DFT results

According to r²SCAN, the (112) surface of Pt7ZnGa4 (P4mm) has a surface energy of 1.12 J/m².
According to r²SCANh, triclinic CuMg12BS14 (No. 1) has a formation energy of -1.45 eV per atom.
According to r²SCAN, a (1 1 1) slab of monoclinic Sc2Rh3Ga9 (No. 15) has a surface energy of 1.55 J/m².
At the r²SCAN level, a (2 1 1) slab of cubic IrBe4Al (No. 216) (remark: may be polar) shows a surface energy of 2.62 J/m².
At the r²SCAN+U level, tetragonal Ni2MoO6 (No. 136) shows a bulk modulus of 190 GPa.
At the r²SCAN level, a (1 1 0) slab of tetragonal ZnGa2GeN4 (No. 121) shows a semilocal electron affinity of 4.05 eV and a semilocal ionisation energy of 6.16 eV.
According to r²SCAN, tetragonal NbNi8 (No. 139) has a shear modulus of 92 GPa and a Young's modulus of 242 GPa.
At the HSE06 level, cubic Zn2PbSi6As8 (No. 212) shows a calculated least direct gap of 1.23 eV and a calculated band gap with spin-orbit coupling of 1.02 eV.
According to r²SCAN, D024 HfPd3 has a volume of 15.7 Å³ per atom. When HfPd3 (P63/mmc) is measured, the volume is 15.57 Å³/atom (diffraction).
According to r²SCAN, triclinic SrMnSiO5 (No. 2) has a magnetic moment of 0.00 μB per atom.
At the r²SCAN level, rhombohedral MgTiGe3O9 (No. 148) shows a density of 5.35 g/cm³, an energy above competing phases of 50 meV/atom and a cohesive energy of 5.40 eV/atom.
At the r²SCAN level, Ca2Mg2Zn4As2Te3Se2 (R3m) shows an electronic permittivity by r2SCAN of 7.89.
At the r²SCAN level, a (1 1 3) slab of orthorhombic Ti3W3Be4Si2 (No. 38) shows a surface energy of 3.05 J/m².
According to r²SCAN, P3O6N (P-62c) has a magnetic moment of 0.00 μB per atom.
According to r²SCAN, tetragonal Y8Si5 (No. 140) (remark: the magnetic order is undecided) has a magnetic moment of 0.14 μB per atom.
At the HSE06 level, monoclinic Mg2Al2O5 (No. 12) shows a volume of 9.4 Å³ per atom.
At the r²SCAN level, orthorhombic ThCoGe2 (No. 71) shows a bulk modulus of 129 GPa.
According to r²SCAN, a neutral vacancy on the titanium sublattice (V_Ti) in orthorhombic TiGe (No. 62) (Ti-rich growth conditions) has a formation energy of 2.38 eV.
According to r²SCAN+rVV10, averaged at 300 K, rhombohedral zinc germanate has a mean hole mass of 5.61 mₑ.
According to r²SCAN+rVV10, against HSE06's band edges, substitutional beryllium on the aluminum site (Be_Al) in orthorhombic copper aluminum disulfide (No. 26) has a defect's acceptor level, above the valence-band top of 0.36 eV, a defect's deepest level, from the nearer band edge of 0.36 eV and a defect's classical barrier to capture of 11.78 eV.
At the r²SCAN+rVV10 level, c-indium oxide shows a density of 7.10 g/cm³ and a cohesive energy of 4.68 eV/atom. In the lab, it shows a density of 7.18 g/cm³ (bcc) and a cohesive energy of 4.46 eV per atom (heats of formation).
According to band alignment in G0W0 (on r²SCAN's bands), a (1110) slab of tetragonal Zn4BeS5 (No. 119) has an ionisation energy by G0W0 at the most stable face of 7.32 eV.
According to r²SCAN, AgSn2Te3 (P4/mmm) has a shear modulus of 20 GPa and a Young's modulus of 54 GPa.
At the r²SCAN level, a neutral vacancy on the nitrogen sublattice (V_N) in tetragonal Hf4TaN4 (No. 87) (N-rich growth conditions) shows a formation energy of 3.77 eV.